{"formula": "Sr2IrGa", "sg": "R3m", "xc": "rev-vdW-DF2", "magnetic moment [μB/atom]": 0.00}
{"formula": "monoclinic Bi₅S₇", "sg": "No. 12", "xc": "r²SCAN+rVV10", "shear modulus [GPa]": 15, "Young's modulus [GPa]": 40}
{"formula": "rhombohedral As₂O₆Rb₂Sn", "sg": "No. 166", "xc": "r²SCAN+rVV10", "magnetic moment [μB/atom]": 0.00}
{"formula": "TlLaSe2", "sg": "R-3m", "xc": "AMSET without the carriers' screening of phonons (r²SCAN's bands fitted to HSE06's, with spin-orbit coupling)", "share of polar phonons in the pure crystal's scattering of electrons at 600 K [%]": 98, "ratio of the best axis's peak power factor with electrons at 600 K by AMSET to the worst axis's at that doping": 2.5, "peak power factor with electrons at 600 K by AMSET along the best axis [μW/(cm K²)]": 11.6, "conductivity with 10¹⁹ electrons per cm³ at 600 K by AMSET [S/cm]": 5, "mobility with 10¹⁹ electrons per cm³ at 600 K by AMSET [cm²/(V s)]": 3}
{"formula": "TbScTe", "sg": "P4/nmm", "xc": "DFT-PBEsol", "volume [Å³/atom]": 24.2}
{"formula": "Ca5NbN5", "sg": "Pbcm", "xc": "Boltzmann equation in r²SCAN", "share of the lattice thermal conductivity that is tunnelling between modes at 300 K by the Boltzmann equation in r2SCAN [%]": 15.24, "ratio of the best direction's lattice thermal conductivity to the worst's at 300 K by the Boltzmann equation in r2SCAN": 1.42, "lattice thermal conductivity in its worst direction at 300 K by the Boltzmann equation in r2SCAN [W/(m K)]": 3.70, "mean width of the phonons, as a share of their frequency, in r2SCAN at 300 K [%]": 1.9, "mean lattice thermal conductivity in r2SCAN at 300 K [W/(m K)]": 4.33}
{"formula": "chalcopyrite As₂MgSn", "xc": "r²SCAN+rVV10", "calculated Kane energy of the transition across the least direct gap [eV]": 3.87}
{"formula": "trigonal BaCu₂GeSe₄", "sg": "No. 152", "xc": "r²SCANh", "calculated band gap [eV]": 1.56, "measured": "optical gap = 1.91 eV (at an unstated temperature)"}
{"formula": "(221̄)-oriented monoclinic O₂Sc₅ surface", "sg": "No. 15", "xc": "DFT-r2SCAN", "work function [eV]": 3.33}
{"formula": "orthorhombic MnSe₈Ta₃", "sg": "No. 44", "xc": "Meep, on r²SCAN+rVV10", "wire-grid extinction ratio at 365 nm [dB]": 22.4, "wire-grid transmittance at 365 nm [%]": 68}
{"formula": "tetragonal Mg₂O₄Zr", "sg": "No. 91", "xc": "DFT-r2SCAN", "density [g/cm³]": 4.10, "energy above competing phases [meV/atom]": 63, "cohesive energy [eV/atom]": 6.16}
{"formula": "V5AlC2", "sg": "Immm", "case": "(013) surface", "xc": "DFT-r2SCAN", "work function [eV]": 3.90}
{"formula": "(100)-oriented tetragonal FeMn₆Rh surface", "sg": "No. 123", "xc": "DFT-r2SCAN", "work function [eV]": 4.07}
{"formula": "NaTl-type GaLi", "xc": "DFT-r2SCAN", "density [g/cm³]": 4.33, "energy above competing phases [meV/atom]": 11, "cohesive energy [eV/atom]": 2.57, "states at Fermi level [per eV per atom]": 0.08}
{"formula": "(001)-oriented orthorhombic Ge₂Sc₇Te₂ surface", "sg": "No. 44", "xc": "DFT-r2SCAN", "surface energy [J/m2]": 0.96}
{"formula": "trigonal Ge₆N₄O₉Sr₃", "sg": "No. 143", "xc": "DFT-HSE06", "calculated band gap [eV]": 4.60}
{"formula": "(111̄)-oriented monoclinic Bi₃SbTe₂ surface", "sg": "No. 15", "xc": "r²SCAN+rVV10", "surface energy [J/m2]": 0.30}
{"formula": "tetragonal ordered MgSe₀.₂S₀.₈", "sg": "No. 139", "xc": "DFT-r2SCAN", "electronic permittivity": 5.06, "lowest optical vibration at Γ [cm⁻¹]": 83, "highest vibration at Γ, with the longitudinal shift [cm⁻¹]": 406}
{"formula": "pyrochlore LHO", "sg": "No. 227", "case": "temperature: 300, grain: 20, mass of: La, mass: 45.0", "xc": "Boltzmann equation in the hybrid HSE06, with La's mass set to 45", "share of the lattice thermal conductivity that is tunnelling between modes at 300 K by the Boltzmann equation in HSE06, with one element's mass changed [%]": 21.03, "share of the heat-carrying phonons' scattering that is by four-phonon collisions at 300 K by the Boltzmann equation in HSE06, with one element's mass changed [%]": 9.8, "free path beyond which half of the heat is carried at 300 K by the Boltzmann equation in HSE06, with one element's mass changed [nm]": 29.0, "lattice thermal conductivity along a at 300 K by the Boltzmann equation in HSE06, with one element's mass changed [W/(m K)]": 3.04, "lattice thermal conductivity along b at 300 K by the Boltzmann equation in HSE06, with one element's mass changed [W/(m K)]": 3.04, "lattice thermal conductivity along c at 300 K by the Boltzmann equation in HSE06, with one element's mass changed [W/(m K)]": 3.04}
{"formula": "monoclinic Cd₂Mg₂Se₃Te", "sg": "No. 5", "xc": "r²SCAN+rVV10", "formation energy [eV/atom]": -1.00}
{"formula": "Nd3ZnO", "sg": "Cmcm", "xc": "DFT-r2SCAN", "remark": "4f moments left out", "magnetic moment [μB/atom]": 0.00}
{"formula": "V6Mo5Al", "sg": "Immm", "xc": "DFT-r2SCAN", "resistivity at 300 K of a square wire 8 nm wide in r2SCAN, with any correction for spin-orbit coupling [μΩ cm]": 35.1, "Drude lifetime of the electrons at 300 K [fs]": 11.3, "phonon-limited resistivity at 77 K by Ziman's formula in r2SCAN, with any correction for spin-orbit coupling [μΩ cm]": 2.64, "plasma energy in r2SCAN [eV]": 4.15, "rise of the phonon-limited resistivity with temperature at 300 K in r2SCAN, with any correction for spin-orbit coupling [% per K]": 0.388, "ratio of the highest to the lowest resistivity by direction in r2SCAN, with any correction for spin-orbit coupling": 1.26}
{"formula": "(101̄7)-oriented rhombohedral Co₈Hf₂NbSc surface", "sg": "No. 160", "case": "no spin", "xc": "DFT-PBEsol", "surface energy [J/m2]": 2.73}
{"formula": "InAlP2", "sg": "P-4m2", "case": "(113) surface", "xc": "DFT-r2SCAN", "surface energy [J/m2]": 1.02}